Computed values

Calculations on the N_C defect (site 1 of 2) in graphite (C) (No. 194) (1-in-36 replacement) with PET-OMat-S (machine-learned potential) (remark: doubtful: it includes the strain energy of another functional's geometry) yield a substitution energy E_sub of 0.25 eV.
Calculations on CuGaSSe (Cc) with PET-OMAD-S (machine-learned potential) yield a mean atomic volume of 19.8 Å3/atom.
Measurements on CaSe (Fm-3m) find an electron affinity of 2.32 eV (temperature dependence of conductivity and thermionic emission). Calculations on NaCl-type CaSe(110) (12.5 Å thick film) with DFT-LDA yield an EA of 2.82 eV.
Calculations on the Fe_Ga defect (site 1 of 2) in ordered In₀.₅Ga₀.₅Se (No. 156) (1-in-8 replacement) with DFT-LDA (remark: doubtful: it includes the strain energy of another functional's geometry) yield a substitution energy E_sub of 2.18 eV.
Calculations on WTi₃C₄(112̄0) (No. 166) (4.6 Å thick film) with GGA-PBE yield an E_surf of 3.42 J/m².
With GGA-PBE, we obtain for ordered Ta₀.₅Nb₀.₅C (No. 123) a ρ of 11.00 g/cm3, a mean distance to the closest neighbouring atom of 2.240 Å, an avg. distance from Ta to its 6 NNs of 2.240 Å and an avg. distance from Nb to its 6 NNs of 2.240 Å.
With r2SCAN+rVV10, we obtain for a neutral O vacancy (4-fold site) in ScLaBiFeO6 (R3) (30-atom cell) (remark: not the ground state) a total spin moment per cell of 13 μB and a maximum site-projected spin moment of 3.708 μB.
Calculations on a two-dimensional structure of Cd₂AsPSe₆ (No. 146) (4 monolayers) with HSE06@PBE yield a theoretical minimum direct energy gap of 1.761 eV.
Experiment gives HgSe (F-43m) a band gap of 0.0 eV (zero-gap material). With HSE06@PBE, we obtain for HgSe (No. 154) a theoretical minimum direct energy gap of 1.580 eV.
In experiments on LiNbO3 (R-3), the volume is 11.26 Å³/atom (diffraction). Calculations on ilmenite-type LiNbO₃ with r2SCAN+rVV10 yield a mean atomic volume of 11.0 Å3/atom.
With DFT-LDA, we obtain for KTiPBr (No. 160) an average DOS within approximately ±0.2 eV of the Fermi level of 0.538 states/eV per atom, an average Fermi velocity of 0.970 10⁵ m/s, a spin polarisation near the Fermi level of 87.33 % and a maximum site-projected spin moment of 1.009 μB.
Calculations on Ag₂LiCl₂Br(112̄0) (No. 156) (7.7 Å thick film) with PBE+D3 (remark: doubtful: it includes the strain energy of another functional's geometry) yield an E_surf of 0.47 J/m².
With vdW-DF-cx, we obtain for a (101) film of RuNiSi4 (about 13 Å thick ({111} on the underlying cubic axes), with Al for the outermost Si) an average DOS within approximately ±0.2 eV of the Fermi level of 0.427 states/eV per atom.
With RPBE, we obtain for PdAl (No. 198) an average DOS within approximately ±0.2 eV of the Fermi level of 0.263 states/eV per atom.
With MS2, we obtain for ReSTe (No. 119) a theoretical widest DOS gap near the Fermi level E_F of 0.220 eV and a theoretical E_gap (HOMO-LUMO) of 0.220 eV.
With GGA-PBE, we obtain for TaWMo2 (Cmm2) a cell length a of 3.197 Å, a b of 4.555 Å, a lattice constant c of 9.014 Å, a ρ of 14.09 g/cm3, a mean distance to the closest neighbouring atom of 2.733 Å and a minimum nearest-neighbour distance of 2.713 Å.